DFT results

Task: estimate the PBEsol+DMFT result for Cr6Al2GaC3 (C2/m).
Answer: largest paramagnetic-state d-shell local moment at long times 0.526 μB, max. d-shell μ_inst 1.974 μB and quasiparticle mass renormalisation 1.434

Q: What does N12 give for HfNiSi (P4/nmm)?
A: The volume per atom is 14 Å³/atom.

Task: estimate the PET-OMat-S (machine-learned potential) result for Mg2Pb5S4Se3 (R3m) (remark: without LO-TO splitting).
Answer: top zone-centre optical mode 265 cm⁻¹

Task: estimate the DFT (PBEsol) result for hexagonal InGaO3 (P63/mmc) (-2.25% axial strain in the [11-20] direction).
Answer: volume per atom 11 Å³/atom
When unstrained InGaO3 (P63/mmc) is measured, the volume is 11.42 Å³/atom (diffraction).

Task: estimate the PET-OMat-S (machine-learned potential) result for Sc2CdGa3 (P3m1).
Answer: formation energy -0.5 eV/atom

Q: What does DFT-LDA give for alpha-silver aluminum oxide?
A: The minimum optical phonon frequency ω_min at the Γ point (imaginary modes negative) is 104.3 cm⁻¹, the ⟨ε_∞⟩ is 5.984, the direction-averaged n(0) is 2.446 and the birefringence Δn (n_e − n_o) is -0.227.

Q: What does r2SCAN meta-GGA give for Be3CdSe2Te2 (Fmm2)?
A: The CBM effective mass is 0.34 m₀.

Q: What does DFT-LDA give for Rb2CrF5 (P4/mmm) ((001)-plane biaxial strain: +4.5%, cell clamped out of plane)?
A: The highest spin magnetic moment among all atomic sites is 2.931 μB.

Task: estimate the LDA+U result for zinc blende ZnSe (F-43m) (+2.25% axial strain in the [110] direction).
Answer: strain energy 2.652 meV atom⁻¹ and uniaxial stress σ (positive in tension) 1.851 GPa

Q: What does DFT (PBEsol) give for iridium dioxide (IrO2) (P42/mnm) (remark: without LO-TO splitting)?
A: The top zone-centre optical mode is 750 cm⁻¹.
In the lab, it shows a highest zone-centre phonon of 752 cm⁻¹ (rutile, A1g, highest of Raman-active modes only, Raman scattering).

Q: What does HSE06 hybrid DFT give for ZrSeTe (C2/m) (+1.6% [100] uniaxial strain, lateral dimensions fixed) (remark: doubtful)?
A: The calculated lowest direct band-gap energy E_dir is 0.451 eV.

Task: estimate the DFT (PBEsol) result for orthorhombic zinc germanium nitride (Pna21) (-2% axial strain in the [100] direction) (remark: without LO-TO splitting).
Answer: top zone-centre optical mode 767 cm⁻¹
Experiment gives unstrained ZnGeN2 (Pna21) a highest zone-centre phonon of 785.9 cm⁻¹ (single crystal, polarized micro-Raman).

Q: What does DFT (PBEsol) give for MgAlNS (P4/mmm)?
A: The calculated VBM–CBM gap is 0.3 eV.

Q: What does GLLB-SC give for cubic aluminum antimonide (at a pressure of 2 GPa)?
A: The calculated VBM–CBM gap is 2.0 eV.
Experiment gives AlSb (cubic, F-43m) at ambient pressure a band gap of 1.62 eV (298 K).

Task: estimate the r2SCAN+rVV10 result for MgMnCo2 (P4/mmm).
Answer: DOS within ~0.2 eV of E_F 0.824 states/eV per atom, avg. Fermi velocity v_F 2.421 10⁵ m/s, spin polarisation in the vicinity of the Fermi level -12.21 % and highest spin magnetic moment among all atomic sites 2.552 μB

Q: What does DFT (PBEsol) give for Cr2Fe (Cmcm) (remark: without LO-TO splitting)?
A: The top zone-centre optical mode is 327 cm⁻¹.